Computed values

At the PET-OMat-S+D3(BJ) (machine-learned potential) level, tetradymite-type Bi2Te2Se (R-3m) (+3% uniaxial strain along [1-100]) (remark: without LO-TO splitting) shows a maximum zone-center phonon frequency (no LO-TO splitting) of 149 cm-1. Experiment gives unstrained Bi2Te2Se (R-3m) a highest zone-centre phonon of 157.7 cm⁻¹ (8 K, Raman scattering). According to DFT (PBEsol), NaTlFe2Te4 (C2) has an atomic volume of 28.3 A^3/atom. At the DFT-LDA level, Ca1 Pb1 S2 (R-3m, #166) shows a m_e* of 0.26 mₑ. At the mBEEF level, Cl3 F1 Rb2 V1 (Immm, #71) (uniaxial [001] strain of +2.4%) (remark: not the ground state) shows a maximum local spin moment of 2.701 Bohr magnetons. At the r2SCAN meta-GGA level, In2 Mg1 P2 (R-3m, #166) (remark: without LO-TO splitting) shows a maximum zone-center phonon frequency (no LO-TO splitting) of 289 cm-1. According to r2SCAN meta-GGA, SrGa4O7 (C2/c) (+1.5% uniaxial strain along [010]) has a lowest zone-centre optic mode frequency (negative when imaginary) of 74.98 cm-1, an average electronic part of the relative permittivity of 3.110 and an orientationally averaged refractive index in the long-wavelength limit of 1.764. According to DFT (PBEsol), Cd2 Ru1 Ta3 (P4/mmm, #123) has a formation energy of 0.11 eV per atom. According to HSE06 hybrid DFT, Bi1 Br6 Cs1 Zn1 (P312, #149) (with the lattice vectors of CsCdBiBr6) has a calculated E_gap of 4.18 eV.